Computed values

compound  symmetry  case  theory  remark  result  expt.
Cd2SSe  P-4m2  -1.6% biaxial strain in the (001) plane  MACE-MPA-0 (machine-learned potential)  -  volume 27.9 Å³/atom  -
zinc-blende BP  F-43m  -  GW (G₀W₀@PBEsol)  -  calculated bandgap 1.90 eV  band gap 2.1 eV
rock-salt ZnO  Fm-3m  at 3 GPa  DFT-PBEsol  -  calculated bandgap 0.88 eV  ZnO (phase not stated) at ambient pressure: band gap 3.2 eV (near room temperature)
HfWC  P3m1  -  DFT-PBEsol  doubtful  electron-phonon resistivity at 300 K 90.9 micro-ohm cm  -
TlBiTe<sub>2</sub>  R-3m  -  DFT-r2SCAN  -  volume 35.6 Å³/atom  -
TiRuAgAl  I-4m2  -  PET-MAD-S 1.6 (machine-learned potential)  -  B<sub>0</sub> 160 GPa  -
TlCu<sub>2</sub>Se<sub>2</sub>  I4/mmm  -  DFT-PBEsol  without LO-TO splitting  highest phonon wavenumber at q = 0 (without LO–TO splitting) 201 cm^-1  -
3C-SiC  F-43m  under uniaxial strain of +2% in the [110] direction  EDIP (force field)  -  volume 10.5 Å³/atom  unstrained SiC (F-43m): volume 10.35 Å³/atom (diffraction)
AlB2-type MgB<sub>2</sub>  P6/mmm  (11-20)-plane biaxial strain: -2.4%  DFT-PBE  -  electronic DOS in a window of about ±0.2 eV centered on the Fermi energy 0.228 states/eV per atom; mean Fermi velocity ⟨v<sub>F</sub>⟩ 8.486 10⁵ m/s; ħω_p (directional average) 7.253 eV; ρ × λ (directional average) 8.665 10⁻¹⁶ Ω m²; energy relative to the unstrained structure 13.79 meV/atom; mean in-plane normal stress in the tension-positive convention -10.06 GPa  MgB2 (P6/mmm): plasma energy 6.3 eV (roughly, along c, from the spectral weight below 1.7 eV, at room temperature, by ellipsometry and reflectivity, on a single crystal)
hcp Y  -  at 2 GPa  PET-OMAD-S (machine-learned potential)  -  shear modulus (VRH average) 21.83 GPa; Young's modulus (Voigt–Reuss–Hill average) 55.60 GPa; C<sub>11</sub> 68.76 GPa; C<sub>12</sub> 23.71 GPa; C<sub>13</sub> 28.17 GPa; C<sub>33</sub> 71.41 GPa  Y (P63/mmc) at ambient pressure: Young's modulus 66.2 GPa, C11 77.9 GPa (295 K, measured values compiled by Hearmon), C13 21 GPa; Y (hcp, P63/mmc) at ambient pressure: shear modulus 25.4 GPa; Y (hexagonal, P63/mmc) at ambient pressure: C12 29.3 GPa (single crystal, 75 K), C33 78.4 GPa (single crystal, 200 K)
LiH  Fm-3m  -  PET-OMAD-S (machine-learned potential)  without LO-TO splitting  highest phonon wavenumber at q = 0 (without LO–TO splitting) 541 cm^-1  highest zone-centre phonon 592.4 cm⁻¹
ordered CaTe<sub>0.75</sub>S<sub>0.25</sub>  Pm-3m  -  DFT-PBEsol  -  B<sub>0</sub> 44 GPa  -
ScPt<sub>2</sub>  Fd-3m  at the lattice parameters of ScNi<sub>2</sub>  DFT-PBEsol  -  calculated bandgap 0.00 eV  unstrained ScPt2 (Laves, Fd-3m): band gap 0 eV (a metal, no gap)
β-NaN<sub>3</sub>  -  +3% [11-20] uniaxial strain, lateral dimensions fixed  PBEsol+D3(BJ)  -  conduction-band effective mass 1.47 m_0  -
ordered Mg<sub>0.5</sub>Zn<sub>0.5</sub>O  P-4m2  (100)-plane biaxial strain: +1.6%  PW91  -  volume 12.6 Å³/atom  -
rhombohedral Al<sub>4</sub>C<sub>3</sub>  -  under uniaxial strain of +2.4% in the [0001] direction  DFT-PBEsol  -  transverse acoustic velocity v<sub>T</sub> in polycrystalline form 6.143 km s⁻¹; elastic Debye temperature θ<sub>D</sub> 890.8 K  -
ScInAlN<sub>3</sub>  P3m1  under uniaxial strain of +1% in the [0001] direction  PET-OMat-S (machine-learned potential)  -  frequency of the lowest Γ-point optical mode (negative values denote imaginary frequencies) 119.9 cm^-1  -
LuPd<sub>2</sub>Sb  Fm-3m  -  DFT-PBEsol  -  electronic DOS in a window of about ±0.2 eV centered on the Fermi energy 0.283 states/eV per atom; mean Fermi velocity ⟨v<sub>F</sub>⟩ 5.579 10⁵ m/s  -
Li2InGaTe4  I-4  -  DFT-r2SCAN  -  calculated bandgap 2.11 eV  -
Cs3KCl4  Pm-3m  -  DFT-PBEsol  -  transverse acoustic velocity v<sub>T</sub> in polycrystalline form 1.522 km s⁻¹; elastic Debye temperature θ<sub>D</sub> 149.1 K  -
hexagonal Ag<sub>2</sub>O  -  -  DFT-PBEsol  -  basal-plane resistivity due to electron-phonon scattering at 300 K 36.08 micro-ohm cm; ρ<sub>ph</sub>(300 K) along c 33.64 micro-ohm cm; dimensionless electron–phonon coupling λ<sub>el</sub>-ph 0.524; mean free path l<sub>e</sub> of conduction electrons at 300 K 3.187 nm  -
TaP  P-6m2  -  DFT-PBEsol  -  volume 15.5 Å³/atom  -
TiRhAl2  P3m1  -  rev-vdW-DF2  -  electronic DOS in a window of about ±0.2 eV centered on the Fermi energy 0.963 states/eV per atom; mean Fermi velocity ⟨v<sub>F</sub>⟩ 2.070 10⁵ m/s  -
Y<sub>3</sub>ScSb<sub>4</sub>  Pm-3m  -  PET-OMAD-S (machine-learned potential)  -  transverse acoustic velocity v<sub>T</sub> in polycrystalline form 2.396 km s⁻¹; elastic Debye temperature θ<sub>D</sub> 262.2 K  -
LiGaSi  F-43m  on the lattice of LiAlSi  DFT-HSE06  -  calculated E<sub>g</sub>^dir 1.860 eV  -
half-Heusler HfNiSi  -  -  SCAN  -  calculated E<sub>g</sub>^dir 1.386 eV  -
KN<sub>3</sub>  R-3m  -  rVV10  doubtful: it includes the strain energy of another functional's geometry  ΔE<sub>f</sub> -0.16 eV atom⁻¹  KN3 (I4/mcm): formation enthalpy -0.33 kcal/mol
AuZn  Pm-3m  at the lattice parameters of CuZn  revTPSS  -  electronic DOS in a window of about ±0.2 eV centered on the Fermi energy 0.198 states/eV per atom; mean Fermi velocity ⟨v<sub>F</sub>⟩ 15.95 10⁵ m/s  -
half-Heusler LuNiSb  F-43m  -  PET-OMAD-S (machine-learned potential)  -  polycrystalline longitudinal sound velocity 4.258 km s⁻¹; transverse acoustic velocity v<sub>T</sub> in polycrystalline form 2.341 km s⁻¹; elastic Debye temperature θ<sub>D</sub> 286.8 K  longitudinal speed of sound 4.5 km/s (polycrystal, 295 K, ultrasonic pulse measurement), transverse speed of sound 2.585 km/s (polycrystal, 295 K, ultrasonic pulse measurement)
TiHfCN  P3m1  -  DFT-PBEsol  -  ΔE<sub>f</sub> -1.23 eV atom⁻¹  -
ordered AlAs<sub>0.75</sub>P<sub>0.25</sub>  P-43m  -  PET-OMat-S (machine-learned potential)  -  ΔE<sub>f</sub> -0.51 eV atom⁻¹  -
LiF  Fm-3m  +1% uniaxial strain along [001]  WC  doubtful  hole effective mass (harmonic mean over directions) 2.278 m_0  -